DFT (PBE) gives the (11-20) facet of B2NP (R3m) (5.8 Å thick) a VBM depth below vacuum of 5.24 eV.
r2SCAN+rVV10 predicts that a carbon dopant on a nitrogen site (CN) (next to 3 In and 3 Y) in Y2ScInN4 (R3m) (C doping level: 25%) (remark: doubtful) has a net magnetic moment of the simulation cell (spin only) of 0.937 μ_B and a maximum spin magnetic moment on a single atom of 0.419 μ_B.
DFT (PBEsol) gives a neutral vacant germanium site (VGe) (site 3 of 7) in Ge7Si (P3m1) (calculated in a cell of 32 atoms) (remark: doubtful) a net magnetic moment of the simulation cell (spin only) of 0.318 μ_B and a maximum spin magnetic moment on a single atom of 0.019 μ_B.
MACE-MPA-0+D3(BJ) (machine-learned potential) predicts that a silicon dopant on an indium site (SiIn) (4-fold site) in In2GaAlO6 (Cm) (1 of 6 replaced) has a substitution energy of -4.22 eV.
MACE-MPA-0 (machine-learned potential) predicts that a carbon dopant on a phosphorus site (CP) (next to 3 Ba and 6 Li) in LiBaP (P31m) (1 of 9 replaced) has a substitution energy of 4.22 eV.
r2SCAN meta-GGA predicts that a neutral oxygen interstitial defect (O_i) in Ge3Si2C (P3m1) (calculated in a cell of 24 atoms) has a near-Fermi-level density of states (DOS, window half-width ≈ 0.4 eV) of 0.081 states/eV per atom.
DFT (PBEsol) gives the (001) facet of bcc K (10.4 Å thick) a film thickness (nucleus to nucleus) of 8.006 Å.
DFT (PBEsol) predicts that In2GaP3 (P3m1) has a cell parameter a of 4.049 Å and a c of 19.89 Å.
DFT-LDA gives a freestanding sheet of ScVAs2Cl2 (Pm) (thickness 1 layer) (remark: doubtful) a work function of 5.29 eV.
WC gives the (001) facet of rutile CrO2 (P4_2/mnm) (4.4 Å thick) a magnetization M of 0.44 μB/atom.
DFT-LDA predicts that the (010) facet of Al2B3P5 (Cm) (5.1 Å thick) (remark: doubtful: it includes the strain energy of another functional's geometry) has a surface formation energy of 1.31 J/m².
PET-OMat-S (machine-learned potential) gives Hf3Ge4Si2 (C222) a modulus of rigidity (Hill average) of 71.13 GPa, a VRH Young's modulus of 178.1 GPa and a highest zone-center phonon frequency of the computed cell of 312.7 1/cm.
DFT (PBE) gives γ-CsPbI3 (Pnma) a cell parameter a of 10.84 Å, a lattice parameter b of 4.883 Å, a c of 18.15 Å, a mass density of 4.983 g/cm³, an avg. NN distance rNN of 3.363 Å and a minimum interatomic distance of 3.127 Å. Measurements on it find a = 8.864, b = 12.484, c = 8.578 Å (295 K, diffraction, on the paper's own axes).
DFT-LDA gives the (11-20) facet of TiSi3C4 (P3m1) (7.8 Å thick) an electron affinity χ of 4.22 eV.
DFT-LDA predicts that the (110) surface of chalcopyrite CuAlS2 (I-42d) (3.7 Å film) has an electron affinity χ of 3.33 eV.
r2SCAN meta-GGA predicts that a neutral vacant zinc site (VZn) in ZnInAlO4 (R3m) (calculated in a cell of 49 atoms) has a net magnetic moment of the simulation cell (spin only) of 2 μ_B and a maximum spin magnetic moment on a single atom of 0.333 μ_B.
DFT (PBEsol) gives an arsenic dopant on a germanium site (AsGe) in Si4C3Ge (Amm2) (1 of 4 replaced) a substitution energy of -0.64 eV.
DFT (PBE) predicts that the (100) surface of LaNi2B2C (I4/mmm) (3.8 Å film) has an avg. NN distance rNN of 1.828 Å, a film thickness (nucleus to nucleus) of 1.868 Å and a minimum interatomic distance of 1.464 Å.
DFT (PBEsol) gives the (11-20) facet of PdAg3 (P-6m2) (5.6 Å thick) a surface formation energy of 1.36 J/m².
DFT (PBEsol) gives a lead dopant on an iron site (PbFe) in Fe2O3 (R-3c) (1 of 16 replaced) a near-Fermi-level density of states (DOS, window half-width ≈ 0.4 eV) of 0.750 states/eV per atom, a spin polarization near EF of -52.48 %, a net magnetic moment of the simulation cell (spin only) of 25.99 μ_B and a maximum spin magnetic moment on a single atom of 3.264 μ_B.
r2SCAN meta-GGA gives face-centered cubic Pd a cell parameter a of 3.907 Å, a mass density of 11.85 g/cm³, an avg. NN distance rNN of 2.763 Å and a mean separation ⟨d⟩ between palladium and its 12 closest neighbors of 2.763 Å. Experimentally, it has a = 3.89 Å (fcc) and a density of 12.02 g/cm³ (cubic, 293 K).
HSE06 hybrid DFT gives SnSi2C3 (I-4m2) a theoretical max. energy gap near EF of 1.940 eV and a theoretical ε(lowest unoccupied) − ε(highest occupied) of 1.940 eV.
DFT (PBEsol) gives the (010) facet of BaPbSn2S4 (C2/m) (4.2 Å thick) an avg. NN distance rNN of 2.643 Å, a film thickness (nucleus to nucleus) of 2.240 Å and a minimum interatomic distance of 2.551 Å.
DFT (PBEsol) gives the (001) facet of Ni2GeSi (P2_1) (9.2 Å thick) an avg. NN distance rNN of 2.289 Å, a film thickness (nucleus to nucleus) of 8.491 Å and a minimum interatomic distance of 2.187 Å.